bismuth sesquioxide (Pnma) / r2SCAN+D4 / volume: 16.9 Å³ per atom [experiment: Bi2O3 (P-421c): volume = 16.88 Å³/atom (diffraction)]
dizirconium carbide (Pa-3) / PBE / volume: 16.2 Å³ per atom
Cs3CuO4 (I-42m) / r²SCAN / volume: 23.8 Å³ per atom
BaBOF3 (Cc) / PBE / volume: 13.8 Å³ per atom [experiment: BaBOF3 (Pnma): volume = 14.17 Å³/atom (diffraction)]
uranium(IV) oxysulfide (P4/nmm) / r²SCAN / volume: 16.7 Å³ per atom [experiment: volume = 16.43 Å³/atom (100 K, diffraction)]
Ba18Dy7Ga5O36 (P-3) / HSE06 / volume: 16.3 Å³ per atom
SrRh (Pm-3m) / PBE / volume: 23.6 Å³ per atom
Mn3Co5B2 (P4/mbm) / r²SCAN / volume: 10.2 Å³ per atom
ZnCoSe2 (I-42d) / r2SCAN+rVV10 / volume: 21.7 Å³ per atom
Hg4Bi5 (R-3m) / r²SCAN / volume: 29.2 Å³ per atom
Li3Cd (Pm-3m) / r²SCAN / volume: 18.5 Å³ per atom
Ca2BN2(N3) (C2/m) / r2SCAN+rVV10 / volume: 15.0 Å³ per atom